Benchmark for CrB-type SrGe (Cmcm)

### Volume
| source | value | notes |
|---|---|---|
| DFT-PBE | 29.31 Å³/atom | calculated |
| r²SCAN+SOC | 28.81 Å³/atom | calculated |
| r²SCAN+rVV10 | 28.39 Å³/atom | calculated |
| PET-OMAD-S (machine-learned potential) | 27.92 Å³/atom | calculated |
| DFT-PBEsol | 27.91 Å³/atom | calculated |
| DFT-r2SCAN | 28.8 Å³/atom | calculated |
| lab | 28.46 Å³/atom | diffraction |